DFT results

Hf2Zr2TiN5 in Immm (-3% biaxial strain in the (010) plane) was studied in DFT-PBEsol, where its lattice constant a equals 3.066 angstrom, its unit-cell edge length b equals 4.532 angstrom, its c lattice constant equals 15.34 angstrom, its ρ_calc equals 10.24 g/cc, its nearest-neighbor distance averaged over all atoms equals 2.150 angstrom and its d_min(Ti–first shell) equals 2.121 angstrom. Mn6IrPt in P-6m2 (+1% biaxial strain in the (0001) plane) was studied in DFT-PBE, where its lattice constant a equals 5.250 angstrom, its c lattice constant equals 4.017 angstrom, its ρ_calc equals 12.41 g/cc, its nearest-neighbor distance averaged over all atoms equals 2.443 angstrom, its d_min(Ir–first shell) equals 2.597 angstrom and its distance from Ir to its farthest first-shell neighbor equals 2.629 angstrom. Al2Ga4P3Sb3 in P-4m2 (-2.4% strain applied along the [110] axis) was studied in DFT-PBE, where its lattice constant a equals 4.108 angstrom, its c lattice constant equals 17.74 angstrom, its ρ_calc equals 4.390 g/cc, its nearest-neighbor distance averaged over all atoms equals 2.486 angstrom, its d_min(Al–first shell) equals 2.431 angstrom and its distance from Al to its farthest first-shell neighbor equals 2.633 angstrom. Within r2SCAN+D3(BJ), α-Bi2O5Se in Aem2 (-4.5% (100) biaxial strain) is found to have a lattice constant a of 11.83 angstrom, a unit-cell edge length b of 15.54 angstrom, a c lattice constant of 5.236 angstrom, a ρ_calc of 7.962 g/cc, a nearest-neighbor distance averaged over all atoms of 1.919 angstrom and a d_min(O–first shell) of 1.704 angstrom. In experiments on Bi2O5Se (Aem2), a = 11.425, b = 16.244, c = 5.487 Å (293 K, diffraction, on the paper's own axes).